First-principles data

compound & space group & case & observed & theory & remark & average volume per atom [Å³/atom] \\
\hline
Ga3P2Bi & #119 & - & - & PBE & - & 25 \\
scandium bismuth titanium oxide ScBiTi2O6 & #146 & - & - & PET-OMat-S (machine-learned potential) & - & 12 \\
cubic perovskite NbSrO3 & - & - & NbSrO3 (Pnma): volume = 13.07 Å³/atom (diffraction) & PBEsol & - & 13 \\
indium trifluoride (InF3) & #221 & - & InF3 (R-3c): volume = 15.19 Å³/atom (diffraction) & PET-MAD-S 1.6 (machine-learned potential) & - & 18 \\
niobium vanadium oxide NbVO4 & #65 & (001) plane strained biaxially by +2.25% & - & PBEsol & not the ground state & 11 \\
HfGeTi2O8 & #25 & (001) plane strained biaxially by -3% & - & r²SCAN+rVV10 & - & 11 \\
GeSi2O6 & #21 & under uniaxial strain of -1% in the [100] direction & - & r2SCAN & - & 14 \\
tantalum niobium oxide TaNbO5 & #10 & (001) plane strained biaxially by -1.2% & - & r2SCAN & - & 17 \\
lithium metaantimonate (LiSbO3) & #148 & (11-20) plane strained biaxially by -3% & unstrained LiSbO3 (Pnna): volume = 10.78 Å³/atom (diffraction) & PET-OMAD-S+D3(BJ) (machine-learned potential) & - & 11 \\
cadmium chromium germanide Cd2CrGe2 & #44 & - & - & PBEsol & doubtful & 21 \\
Ga4P3Bi & P-4m2 & - & - & PBE & - & 24 \\
rock-salt titanium(IV) carbide & - & - & volume = 10.13 Å³/atom (diffraction) & r2SCAN & - & 10 \\
BiSbNb2Cl16 & #5 & under uniaxial strain of +2% in the [010] direction & - & PBE+D3(BJ) & - & 29 \\
Ti5CN4 & #166 & (11-20) plane strained biaxially by -1% & - & PET-OMat-S (machine-learned potential) & - & 10 \\
chalcopyrite copper aluminum selenide & - & - & volume = 21.54 Å³/atom (diffraction) & PBE+D3(BJ) & - & 21 \\
Ta2O5 & I4/mmm & - & Ta2O5 (Pmmm): volume = 12.73 Å³/atom (diffraction) & PBEsol & - & 19 \\